DFT results

- In5Ga2As3Bi4 [R3m]: r2SCAN meta-GGA (remark: doubtful; metallic, and in good metals electrons carry most of the heat; the lattice part leaves out scattering by electrons, so may be too high) lattice thermal conductivity at room temperature, averaged over x, y and z 2.105 W/m-K, basal-plane (⊥ c) lattice thermal conductivity at room temperature 2.394 W/m-K, mean phonon thermal conductivity κ_ph at room temperature, excluding phonon-isotope scattering 2.108 W/m-K
- ScMnFeCo3 [R3m]: r2SCAN meta-GGA atomic volume 13.2 Å^3/atom
- Sc2Co3Ir [R-3m]: MACE-MPA-0 (machine-learned potential) ω_max(Γ) of the simulation cell 281.9 cm-1
- Sr2AgMg [P4/mmm], on the lattice of Sr2AgZn: SG4 (remark: doubtful) Fermi-surface average of v_F 4.276 10⁵ m/s
- Cs2NaAlF6 [Fm-3m]: r2SCAN+D3(BJ) static k value 6.4
- corundum-type vanadium trioxide [R-3c]: r2SCAN+rVV10 atomic volume 9.9 Å^3/atom [measured: volume 9.91 Å³/atom (diffraction)]
- CaFeMnGe2 [I-4m2]: r2SCAN meta-GGA atomic volume 18.0 Å^3/atom
- Ba2HgS2Br2 [C2/m]: DFT (PBEsol) formation enthalpy -1.66 eV/atom
- MgTiN2 [R-3m]: MS1 atomic volume 9.8 Å^3/atom
- CsRbAu2F8 [Imm2]: SG4 atomic volume 19.0 Å^3/atom
- InGaZnO4 [R3m], -2% biaxial strain in the (11-20) plane: r2SCAN meta-GGA ε_zz (z normal to the (11-20) plane) 2.240 %
- LiVO3 [Cm]: HSE06 hybrid DFT computed band gap 4.26 eV [measured: LiVO3 (C2/c): band gap 3.1 eV (powder, 295 K, diffuse reflectance)]
- BaAgGa3 [I-4m2]: r2SCAN meta-GGA D_calc 6.612 g/cm3, average nearest-neighbor distance 2.834 Å, lattice constant a 4.559 Å, unit-cell parameter c 10.98 Å, mean distance d_avg of the 4 nearest atoms from the Ag site 2.683 Å
- CaIn2P2 [R-3m]: DFT (PBEsol) B_0 59 GPa
- CsTaTeO6 [P312]: AK13 average electronic part of the relative permittivity 2.987, static refractive index n(0) averaged over directions 1.728, birefringence Δn (n_e − n_o) -0.301
- Ir2Ni [P-3m1], [11-20] axis strained uniaxially by -2%: DFT (PBEsol) (remark: without LO-TO splitting) highest optical phonon frequency at Γ 268 cm-1